DFT results

| crystal | space group | system | measured | method | remark | volume [Å³/atom] |
|---|---|---|---|---|---|---|
| Ba2 O6 Ti1 Zr1 | Pmm2 | - | - | PET-OMat-S+D3(BJ) (machine-learned potential) | - | 14 |
| O4 V1 W1 | I4̄m2 | at 5 GPa | - | PBEsol | - | 10 |
| B1 Mn1 O4 Pd1 | Pnma | - | - | PBE+U | - | 14 |
| C15 TiCo₂ | Fd3̄m | -1.5% uniaxial strain along [001] | unstrained TiCo2 (Fd-3m): volume 12.55 Å³/atom (diffraction) | EAM (force field) | - | 13 |
| Br3 I3 Ru2 | Amm2 | - | - | PBE+D3(BJ) | - | 29 |
| GaP | R-3m | - | GaP (F-43m): volume 20.24 Å³/atom (diffraction) | PBE+SOC | - | 21 |
| O2 Ti1 | P4₂/nmc | - | O2 Ti1 (P42/mnm): volume 10.39 Å³/atom (300 K, diffraction) | WC | - | 10 |
| zinc-blende SnGe | - | at 2 GPa | - | GFN1-xTB (tight binding) | - | 27 |
| Zr2AlN | P63/mmc | -2% biaxial strain in the (0001) plane | - | PBE | - | 16 |
| Bi1 O6 Pb2 V1 | P4/mmm | - | Bi1 O6 Pb2 V1 (Pc): volume 16.36 Å³/atom (diffraction) | SevenNet-0 (machine-learned potential) | not the ground state | 15 |
| Al2 P3 Sb1 | P3m1 | - | - | MACE-MPA-0 (machine-learned potential) | - | 23 |
| B3 C1 Ti4 | Pm | - | - | PBE | - | 10 |
| Cu5 Ni2 | C2/m | - | - | CHGNet 0.3.0 (machine-learned potential) | - | 11 |
| PtNiGe2 | Pmc21 | -2.4% biaxial strain in the (001) plane | - | PET-OMat-S (machine-learned potential) | - | 15 |
| Au1 O2 Pb1 | P6₃/mmc | -1.6% uniaxial strain along [0001] | - | PBE | - | 19 |
| Ni1 Os1 Pt2 | P4/mmm | - | - | PBEsol | - | 14 |
| Ti1 W4 | R3̄m | - | - | EAM (force field) | - | 16 |
| F1 O2 Ta1 | P4/mmm | +1.5% uniaxial strain along [110] | - | PET-OMAD-S (machine-learned potential) | - | 15 |
| B2 N1 Sb1 | P6̄m2 | - | - | rev-vdW-DF2 | - | 15 |
| K2 S3 | Cmc2₁ | - | volume 27.08 Å³/atom (diffraction) | PBEsol | - | 26 |
| C2 Si1 Ti1 | P3m1 | +1% uniaxial strain along [0001] | - | PBE | - | 12 |
| Mo1 S1 Se3 Ta1 | P3m1 | - | - | rev-vdW-DF2 | - | 21 |
| Ba1 Ca3 | Fm3̄m | - | - | PBEsol | - | 44 |
| C40 NbSi2 | P6422 | +3% uniaxial strain along [1-100] | unstrained NbSi2 (P6222): volume 14.60 Å³/atom (diffraction) | PBEsol | - | 15 |
| Al1 Ga1 N3 Sc1 | P3m1 | - | - | PBE | - | 10 |
| Cd2 Hg1 S2 Se1 | P3m1 | at 1.5 GPa | - | SevenNet-0+D3(BJ) (machine-learned potential) | - | 26 |
| Al1 B5 N6 | R3 | - | - | GFN1-xTB (tight binding) | - | 7 |
| Ba1 O6 Sn1 Sr1 Ti1 | I4̄ | - | - | MACE-MPA-0+D3(BJ) (machine-learned potential) | - | 13 |
| C1 Hf4 P4 | I4/mmm | -1.2% biaxial strain in the (001) plane | - | PET-OMat-S (machine-learned potential) | - | 23 |
| La2RuAlO6 | P4/mmm | at 2.5 GPa | - | PBEsol | - | 11 |
| Ge1 Si2 | Imm2 | - | - | LAK | - | 21 |
| Ba2 Co1 Hg1 O4 | P4/mmm | -0.75% uniaxial strain along [100] | - | PBEsol | - | 17 |